First-principles data

tetragonal Al2 P1 Sb1 (space group P-4m2, no. 115), +2% [100] uniaxial strain by DFT-PBEsol => shear modulus (Hill average) 35.83 GPa, Young's modulus (Hill average) 90.72 GPa, energy relative to the unstrained cell 2.883 meV/atom, uniaxial stress, positive in tension 1.873 GPa, Poisson's ratio (Hill average) 0.266
rhombohedral Pb1 S1 Se1 Sn1 (space group R3m, no. 160) by DFT (LDA) => energy of formation -0.49 eV/atom
rock-salt ScSb (space group Fm-3m) by DFT (LDA) => volume 23.6 Å³/atom; vs expt.: volume = 25.05 Å³/atom (diffraction)
rhombohedral Na1 S2 Y1 (space group R-3m, no. 166) by GW (G0W0@PBE) => calculated band gap 3.66 eV; vs expt.: Na1 S2 Y1 (R-3m): band gap = 4.01 eV (doped, band edge in photoluminescence excitation)